Computed values

Crystal; Space group; System; Method; Result; experimental value
V4AlSe8; F-43m; lattice fixed to that of V4AlS8; hybrid DFT (HSE06); net magnetic moment 0.38 μB per atom; -
wurtzite CdTe; -; -; DFT (PBEsol); bulk modulus 42 GPa; CdTe (F-43m): bulk modulus 42.1 GPa
YAl3O6; R3; uniaxial strain ε = +1.6% along [0001]; DFT (r2SCAN); "lattice constant a 5.006 Å; lattice constant c 13.39 Å; density 4.558 g/cm³; mean distance to the nearest neighbour 1.906 Å; shortest distance from Al to its first shell of neighbours 1.853 Å; longest distance from Al to its first shell of neighbours 1.990 Å"; -
HfTi3N2; Amm2; -; DFT (PBE); calculated band gap 0.00 eV; -
β-Zr; Im-3m; -; PET-MAD-S 1.6 (machine-learned potential); volume 23.2 Å³ per atom; volume 23.72 Å³/atom (diffraction)
Al7As4Sb3; R3m; (0001) biaxial strain, ε∥ = +1%, ε⊥ = 0; optB88-vdW; mean electron effective mass 0.08 electron masses; -
B4 ZnO; -; (0001) biaxial strain, ε∥ = +1.5%, ε⊥ = 0; revTPSS; calculated smallest direct gap 0.680 eV; unstrained ZnO (P63mc): band gap 3.2 eV (bulk)
In2PAs; P-4m2; -; DFT (PBEsol); volume 26.8 Å³ per atom; -